## mercury nitride HgN2 [C2/m, no. 12]
DFT (LDA) results
m_h* (harmonic average over directions): 0.478 m0

## VTe (vanadium monotelluride) [Cmcm, no. 63], +2% biaxial strain in the (001) plane
MACE-MPA-0+D3(BJ) (machine-learned potential) results
average volume per atom: 20.7 A^3/atom
observed: unstrained VTe (P63/mmc): volume = 20.61 Å³/atom (diffraction)

## Y6Ir4AgAu [I4/mmm]
DFT-PBEsol results
remark: without LO-TO splitting
highest optical phonon frequency at Γ: 200 cm^-1

## pyrite-type GeN2 [Pa-3], -3% uniaxial strain along [111]
r²SCANh results
calculated direct gap E_g,dir: 4.589 eV
median optical transition energy E_med: 10.13 eV

## BaCaSnAs2 [Cmc21]
DFT-PBEsol results
average volume per atom: 29.4 A^3/atom

## intermetallic Ba3PtPd8 [R-3m, no. 166]
DFT-PBEsol results
softest optical mode frequency at q = 0 (negative if unstable): 60.33 cm^-1

## FePtNi4 [Cmmm]
PBEsol+DMFT results
largest persistent d-electron local moment in the paramagnet: 2.636 μB
largest unscreened (instantaneous) d-shell local moment: 2.837 μB

## hafnium zirconium titanium nitride HfZrTi2N4 [R3m, no. 160], at 6 GPa
MACE-MPA-0 (machine-learned potential) results
average volume per atom: 10.6 A^3/atom

## SrPtH4 [Immm], +2.25% shear strain between [001] and [100]
DFT (r2SCAN) results
CBM effective mass: 0.30 m0

## lanthanum scandium oxide La2ScO2 [I4/mmm, no. 139]
MACE-MPA-0 (machine-learned potential) results
remark: doubtful: it relaxed to a cell whose proportions differ from the given one's by over 8%
C44: 3.70 GPa
Poisson's ratio (Hill): 0.344

## C12H10N2Te2 [P1, no. 1], at 4.5 GPa
r²SCAN+D3(BJ) results
softest optical mode frequency at q = 0 (negative if unstable): 59.68 cm^-1

## SnV2O6 [C2/c]
DFT-PBEsol results
photon energy at which the absorption coefficient reaches 10 μm⁻¹: 0.928 eV
spectral reflectance at 589 nm: 27.62 %
RI at 589 nm: 2.861
imaginary part of the refractive index at 589 nm: 0.951
RI at 193 nm: 2.038
imaginary part of the refractive index at 193 nm: 1.604

## lutetium gallium oxide LuGaO3 [Imma, no. 74]
DFT (r2SCAN) results
bulk modulus: 172 GPa

## intermetallic In2PdAu3Sn3 [P3m1, no. 156]
r²SCAN+rVV10 results
average volume per atom: 22.8 A^3/atom

## Ba4Hf3Se10 [I4/mmm], on the lattice of Ba4Hf3S10
DFT (r2SCAN) results
mean NN distance: 2.679 Å
mean radius of the first coordination shell around the selenium site: 2.518 Å

## C8 Cr1 Si4 Zr3 [P1, no. 1]
DFT-PBEsol results
ρ: 4.620 g/cm3
mean NN distance: 1.927 Å
a: 5.892 Å
cell parameter along the b axis: 5.924 Å
c-axis length: 6.537 Å
average distance from the Cr site to its 5 nearest neighbors: 2.103 Å

## AsCl3 (arsenous chloride) [P21/c, no. 14], at 8 GPa
GLLB-SC results
calculated direct gap E_g,dir: 4.378 eV

## Hg3Sn3Se4Te2 [C2/m]
DFT-PBEsol results
mean density of states in a window of roughly ±0.4 eV centred on E_F: 0.305 states/eV per atom

## C2H9N4O4P [Cc, no. 9]
HSE06+D3 results
remark: doubtful
CBM effective mass: 2.98 m0

## Tl2CdGeS4 [I-42m]
MACE-MPA-0 (machine-learned potential) results
formation energy: -0.46 eV/atom

## Gd2HfN2S2 [I4/mmm]
MACE-MPA-0 (machine-learned potential) results
softest optical mode frequency at q = 0 (negative if unstable): -94.44 cm^-1

## PrScOS2 [P4/nmm]
MACE-MPA-0 (machine-learned potential) results
bulk modulus: 76 GPa

## Br3 F1 [Cmc21, no. 36]
rev-vdW-DF2 results
formation energy: -0.55 eV/atom

## Fe7 O12 Si2 [C2/c, no. 15]
LAK results
net spin moment: 1.43 Bohr magnetons per atom